{"compound": "monoclinic ordered NbAs0.5P1.5", "space_group": "Cm, No. 8", "method": "DFT (PBE)", "shortest distance from P to its first shell of neighbours [Å]": 2.336, "longest distance from P to its first shell of neighbours [Å]": 2.950}
{"compound": "hcp iridium", "method": "DFT (PBEsol)", "bulk modulus [GPa]": 388, "expt.": "Ir (phase not stated): bulk modulus = 355 GPa (298 K, isothermal)"}
{"compound": "MgHfSi2O7", "space_group": "C2", "system": "-1.2% biaxial strain in the (010) plane", "method": "DFT (PBE)", "remark": "doubtful", "hole mass (harmonic mean over directions) [m_e]": 2.664}
{"compound": "CsCl-type IrGa", "space_group": "Pm-3m, No. 221", "method": "r2SCAN meta-GGA", "volume [Å³ per atom]": 13.9, "expt.": "volume = 13.55 Å³/atom (diffraction)"}
{"compound": "monoclinic Ba1 In2 O5 Sr1", "space_group": "Cc, No. 9", "system": "uniaxial [100] strain of +1%", "method": "SevenNet-0 (machine-learned potential)", "volume [Å³ per atom]": 17.0}
{"compound": "α-elemental tantalum", "method": "DFT (PBE)", "volume [Å³ per atom]": 18.3, "expt.": "volume = 18.01 Å³/atom (diffraction)"}
{"compound": "tetragonal Lu1 Pt1 Sn2", "space_group": "P4/mmm, No. 123", "method": "DFT (PBEsol)", "remark": "doubtful", "mean distance to the nearest neighbour [Å]": 3.053}
{"compound": "monoclinic ordered Mg0.375Zn0.625Te", "space_group": "Pm, No. 6", "method": "PET-MAD-S 1.6 (machine-learned potential)", "volume [Å³ per atom]": 30.4}
{"compound": "monoclinic magnesium wolframate", "system": "-3% equibiaxial strain in (010)", "method": "DFT (PBEsol)", "mean electron effective mass [electron masses]": 1.70}
{"compound": "trigonal ordered MoTe0.5Se0.5", "space_group": "P3m1, No. 156", "method": "DFT-LDA", "density of states within about 0.4 eV of the Fermi level [states/eV per atom]": 0.692}
{"compound": "Pb1 S1 Se1 Sn1", "system": "sheet, +1.5% equibiaxial in-plane strain", "method": "revPBE", "remark": "doubtful", "mean electron effective mass [electron masses]": 0.19}
{"compound": "orthorhombic Hf2 O6 Pb1 Sr1", "space_group": "Pmm2, No. 25", "method": "HSE06 hybrid DFT", "calculated smallest direct gap [eV]": 4.646}
{"compound": "tetragonal As1 In3 P2", "space_group": "I-4m2, No. 119", "method": "DFT-LDA", "volume [Å³ per atom]": 25.7}
{"compound": "cubic Bi1 O3 Pb1", "space_group": "Pm-3m, No. 221", "method": "DFT (PBEsol)", "Poisson's ratio (Hill average)": 0.328, "longitudinal speed of sound in a polycrystal [km/s]": 4.452, "transverse speed of sound in a polycrystal [km/s]": 2.251, "elastic Debye temperature [K]": 297.8}
{"compound": "monoclinic Mo2 Nb1 W1", "space_group": "P2/m, No. 10", "system": "+2% biaxial (001) strain at constant perpendicular cell length", "method": "DFT (PBE)", "calculated band gap [eV]": 0.00}
{"compound": "SnSiO4", "space_group": "Cmmm", "system": "-1% biaxial strain in the (001) plane", "method": "SCAN", "volume [Å³ per atom]": 9.7}
{"compound": "monoclinic ordered Si0.5Ge0.5", "space_group": "P21/m, No. 11", "system": "+2.4% biaxial (001) strain at constant perpendicular cell length", "method": "GFN1-xTB (tight binding)", "remark": "without LO-TO splitting", "highest zone-center phonon frequency [cm⁻¹]": 382, "expt.": "Si0.5Ge0.5 (diamond-type random alloy, Fd-3m): highest zone-centre phonon = 490 cm⁻¹ (film, 300 K, Raman scattering)"}
{"compound": "orthorhombic Hf3 N6 Nb1 Ti2", "space_group": "Amm2, No. 38", "method": "PET-MAD-S 1.6 (machine-learned potential)", "bulk modulus [GPa]": 232}
{"compound": "ZnTlGaO4", "space_group": "R3m", "system": "+1% uniaxial strain along [11-20]", "method": "DFT (PBE)", "mean electron effective mass [electron masses]": 0.11}
{"compound": "monoclinic I1 N2 P1 Ta2", "space_group": "Pc, No. 7", "method": "DFT-LDA", "density of states within about 0.4 eV of the Fermi level [states/eV per atom]": 0.372}
{"compound": "S1 Se5 Sn3", "system": "sheet", "method": "HSE03", "calculated band gap [eV]": 1.34}
{"compound": "Co2PtSi6", "space_group": "Immm", "method": "DFT (PBE)", "volume [Å³ per atom]": 13.9}
{"compound": "rhombohedral Li1 Na1 Nb1 Se6 Ta1", "space_group": "R3, No. 146", "method": "MACE-MPA-0+D3(BJ) (machine-learned potential)", "formation energy [eV per atom]": -0.73}
{"compound": "Al2PSb", "space_group": "P-4m2", "system": "-1.2% uniaxial strain along [100]", "method": "GW (G0W0 from PBE)", "calculated smallest direct gap [eV]": 1.173}
{"compound": "tetragonal Al1 Co1 Cu1 Ni1", "space_group": "I-4m2, No. 119", "method": "SevenNet-l3i5 (machine-learned potential)", "formation energy [eV per atom]": -0.26}
{"compound": "monoclinic ordered Ge0.5Si2.5N4", "space_group": "Pm, No. 6", "system": "uniaxial [100] strain of +2%", "method": "GFN1-xTB (tight binding)", "calculated smallest direct gap [eV]": 3.911}
{"compound": "monoclinic ordered Sn0.25Ge0.75Te", "space_group": "Cm, No. 8", "system": "+1.2% equibiaxial strain in (001)", "method": "DFT (PBEsol)", "volume [Å³ per atom]": 27.6}
{"compound": "trigonal C3 Hf1 Mo1 Ta1", "space_group": "P-3m1, No. 164", "system": "under an applied pressure of 10 GPa", "method": "r2SCAN meta-GGA", "volume [Å³ per atom]": 10.9}
{"compound": "orthorhombic F8 Hf1 Na3", "space_group": "Cmcm, No. 63", "method": "DFT (PBE)", "formation energy [eV per atom]": -2.94}
{"compound": "tetragonal As1 Ca2 Hg2 Sb1", "space_group": "P4mm, No. 99", "method": "DFT (PBEsol)", "calculated band gap [eV]": 0.00}
{"compound": "vanadium tribromide", "system": "sheet, +1% equibiaxial in-plane strain", "method": "PBE+U", "net magnetic moment [μB per atom]": 0.50}
{"compound": "wurtzite beryllium selenide", "space_group": "P63mc, No. 186", "method": "r2SCAN meta-GGA", "transverse speed of sound in a polycrystal [km/s]": 3.626, "elastic Debye temperature [K]": 462.0}